formula; symmetry; case; theory; volume per atom [Å³ per atom]; measured
face-centered cubic Rn; -; -; r²SCAN+D3(BJ); 66.2; -
Ag3PS4; I-42m; -2% (001) biaxial strain; PET-MAD-S 1.6 (machine-learned potential); 21.5; unstrained Ag3PS4 (Pmn21): volume = 21.32 Å³/atom (diffraction)